ErAu3Al7 (R-3c): calculated and measured properties

Volume: calculated: r²SCAN 17.71 Å³/atom | measured: 17.59 Å³/atom (diffraction)